crystal  symmetry  case  theory  remark  result  lab value
YPdGa6  P4/mmm  -  r²SCAN  -  bulk modulus 89 GPa  -
3R-WSe₂  -  -  vdW-DF2  -  volume 23.5 Å³ per atom  WSe2 (P63/mmc): volume = 20.15 Å³/atom (diffraction)
TlSnF₃  R3̄, No. 148  -  r2SCAN+rVV10  without LO-TO splitting  top optical phonon 426 cm⁻¹  -
ordered Hf₀.₇₅Zr₀.₂₅N  Cmmm, No. 65  -  PBEsol  -  elastic Debye temperature 537.9 K  -
CaCdF₄  P4/mmm, No. 123  1 + 1 superlattice  HSE06+BSE  -  binding energy of the lowest direct exciton 1.169 eV; refractive index at 589 nm with excitons 1.630  -
zinc-blende AlP  F4̄3m, No. 216  -  rSCAN  -  volume 20.5 Å³ per atom  -
YIn₄P₅  I4̄m2, No. 119  -  r2SCAN+D3(BJ)-ATM  -  hole mass (harmonic mean over directions) 0.400 m_e  -
Cs₂RbPF₆  Fm3̄m, No. 225  -  SOGGA  -  lowest optical phonon at the zone centre (negative if imaginary) -157.5 cm⁻¹; mean electronic relative permittivity 2.595; long-wavelength refractive index (mean over directions) 1.611; birefringence (extraordinary less ordinary index) 0.000  -